Computed values

Ag3ZrTe4 in P-43m
functional: DFT-r2SCAN
magnetization M: 0.00 μ_B/atom

Sc2Ni3Ga5 in Cmc2_1
functional: PBEsol+DMFT at 600 K with a fixed double counting, paramagnetic
DMFT bandgap Eg in the PM phase: 0.0 eV
mass renormalisation factor within DMFT: 1.09
DMFT electronic specific heat coefficient per formula unit: 10.5 mJ/(mol K²)
largest unscreened (instantaneous) local moment along one axis within DMFT: 0.99 μ_B
largest PM-state long-lived site magnetic moment along one axis calculated with DMFT: 0.05 μ_B

TiV5(010) slab in C2/m
functional: DFT-r2SCAN
surface energy per unit area: 2.28 J m-2

Sr2SeCl2 in P-3m1
functional: DFT-HSE06
calculated bandgap energy: 4.52 eV

Hf5Ge3B in P6_3/mcm
functional: the RPA on the volume (on r²SCAN's orbitals)
RPA atomic volume: 16.98 Å³ per atom

CuHgTe2(101) slab in I-42d
functional: r²SCAN+rVV10
surface energy per unit area: 0.45 J m-2

K4Na2TeO6 in P2_1/c
functional: DFT-r2SCAN
magnetization M: 0.00 μ_B/atom

FeCo8(301) slab in I4/mmm
functional: DFT-r2SCAN
work function φ: 5.07 eV

Mn4Fe2Ga3 in I4/mmm
functional: DFT-r2SCAN
E_form: -0.10 eV atom⁻¹

perovskite KMgF3 in Pm-3m, (110) surface
functional: DFT-r2SCAN
surface energy per unit area: 0.87 J m-2

calcium magnesium dioxide in Pmmn
functional: DFT-r2SCAN
E_form: -3.00 eV atom⁻¹

Cr3PdN in P-4m2, without spin polarization
functional: DFT-r2SCAN
ρ: 8.32 g cm⁻³
cohesive energy (E_coh): 3.89 eV atom⁻¹
electronic DOS g(EF): 1.116 per eV per atom

Ti4MoCo in Amm2
functional: DFT-r2SCAN
ρ: 6.23 g cm⁻³
decomposition energy (negative if stable): 37 meV atom⁻¹
cohesive energy (E_coh): 4.99 eV atom⁻¹
electronic DOS g(EF): 0.85 per eV per atom

Ca3Mn2Ge3O12 garnet in I4_1/a
functional: r²SCAN+U
ρ: 4.53 g cm⁻³
decomposition energy (negative if stable): -32 meV atom⁻¹
measured: Ca3Mn2Ge3O12 (garnet, Ia-3d): density 4.54 g/cm³ (X-ray density)

YAu3Ga2(210) slab in Pnma
functional: DFT-r2SCAN
surface energy per unit area: 0.95 J m-2

AcVO4 in P2_1/c
functional: r²SCAN+U
magnetization M: 0.00 μ_B/atom

AlZrTaO6 in P4_2nm
functional: DFT-r2SCAN
ρ: 6.57 g cm⁻³
decomposition energy (negative if stable): 61 meV atom⁻¹
cohesive energy (E_coh): 7.12 eV atom⁻¹

Sc2V4O9(01-12) slab in P-3c1
functional: DFT-r2SCAN
ionization potential: 3.62 eV

MgTa2N3 in P6_3/mcm
functional: DFT-r2SCAN
bulk modulus B: 295 GPa

barium magnesium tetrafluoride in Cmcm
functional: diffusion Monte Carlo on cohesion (with LDA's fixed nodes)
DMC cohesive energy: 5.18 eV atom⁻¹

TiVO4 in C222_1
functional: r²SCANh
calculated Eg^dir: 1.45 eV
ρ: 4.05 g cm⁻³
decomposition energy (negative if stable): 25 meV atom⁻¹

Nb2MoO8 in P1
functional: DFT-HSE06
atomic volume: 14.0 Å³ per atom

Rb4As2S5 in Cm
functional: r²SCANh
magnetization M: 0.00 μ_B/atom

Co8Ni in I4/mmm
functional: the RPA on formation and cohesion (on r²SCAN's orbitals)
remark: from ferromagnetic hcp Co
compound formation energy from RPA total energies: 0.122 eV atom⁻¹

GeAs2Te4 in R-3m
functional: DFT-r2SCAN
ρ: 6.02 g cm⁻³
cohesive energy (E_coh): 2.65 eV atom⁻¹
measured: density 6.26 g/cm³ (trigonal, X-ray density)

Pd5Au7 in C2/m
functional: DFT-r2SCAN
E_form: -0.08 eV atom⁻¹

SrTe3O8 in P4_2/m
functional: DFT-r2SCAN
ρ: 6.21 g cm⁻³
decomposition energy (negative if stable): -26 meV atom⁻¹
cohesive energy (E_coh): 4.15 eV atom⁻¹

Gd2CdSe4 in Fd-3m
functional: DFT-HSE06
calculated Eg^dir: 1.40 eV

HoFe5Al7 in Imm2
functional: DFT-r2SCAN
remark: 4f moments left out
maximum local magnetic moment: 2.68 μ_B
spontaneous magnetization: 0.65 T
abs(P(EF)): 24 %
ferromagnetic stabilization energy relative to the lowest competing magnetic order: 14 meV per magnetic atom
measured: HoFe5Al7 (alloy, I4/mmm): saturation moment per atom 0.1538 μB (2 K, magnetization along the easy [110] axis)

MoMnPt6 in P4/mmm
functional: r²SCAN+DMFT at 600 K with a fixed double counting, paramagnetic
DMFT bandgap Eg in the PM phase: 0.0 eV
largest unscreened (instantaneous) local moment along one axis within DMFT: 4.17 μ_B
largest PM-state long-lived site magnetic moment along one axis calculated with DMFT: 4.08 μ_B

Mg6Ge2Si in Immm
functional: r²SCAN+rVV10
E_form: -0.30 eV atom⁻¹

cubic barium tin oxide in Pm-3m
functional: AFQMC on cohesion (against r²SCAN)
AFQMC correction to the cohesive energy: -0.01 eV atom⁻¹